barium calcium arsenide (BaCa$_2$As$_2$) in #164, on the lattice of BaCa2P2
functional: revM11
theoretical band gap: 6.50 eV

lanthanum nickel phosphide (La$_2$NiP$_2$) in #139, +1.5% biaxial strain in the (100) plane
functional: PBEsol+DMFT
theoretical band gap: 0.00 eV

beta-TiAl$_2$O$_5$ in #63, +1.5% biaxial strain in the (100) plane
functional: GGA-PBEsol
theoretical band gap: 3.09 eV

CaCd5As4 in P-3m1
functional: LAK
theoretical band gap: 0.16 eV

barium calcium iron oxide (Ba$_3$CaFe$_2$O$_9$) in #164
functional: r²SCAN
theoretical band gap: 1.23 eV

silver copper sulfide (AgCuS) in #194, on the lattice of NaCuS
functional: DFT-LDA
theoretical band gap: 0.00 eV
experiment: unstrained AgCuS (room-temperature orthorhombic (beta), Cmc21): band gap = 0.9 eV (optical diffuse reflectance)

V$_2$Au intermetallic in #2
functional: HSE
theoretical band gap: 0.00 eV

RhAsSe in #198, +1.5% biaxial strain in the (111) plane
functional: MN12-SX
theoretical band gap: 1.70 eV

gamma′-AlNi$_3$ in #221
functional: OFR2
theoretical band gap: 0.00 eV
experiment: band gap = 0 eV (Cu3Au type, a metal, no gap)

scandium lead tin oxide (Sc$_2$PbSnO$_6$) in #148
functional: evGW@r2SCAN
theoretical band gap: 5.34 eV

cesium rubidium iridium sulfide (CsRb$_2$Ir$_3$S$_6$) in #8
functional: HSE
theoretical band gap: 2.33 eV

CoNiCuAl$_3$ intermetallic in #156, +1.6% biaxial strain in the (11-20) plane
functional: WC
theoretical band gap: 0.00 eV

gallium aluminum nitride (GaAlN$_2$) in #166
functional: HSE
theoretical band gap: 3.42 eV

SrAg2Au2 in I4/mmm
functional: sX-LDA
theoretical band gap: 0.00 eV

ScGeTe in #129
functional: HSE
theoretical band gap: 0.00 eV

GaB$_2$N$_2$P in #119, -1.5% biaxial strain in the (110) plane
functional: HSE
theoretical band gap: 1.77 eV